Calculations on 1T-niobium(IV) selenide with rVV10 yield a volume of 23 Å³ per atom. In the lab, NbSe2 (P-6m2) shows a volume of 21.56 Å³/atom (diffraction).
Calculations on L12 Rh3V ((111) in-plane biaxial strain of +2.4%) with TPSS yield a calculated band gap of 0.0 eV.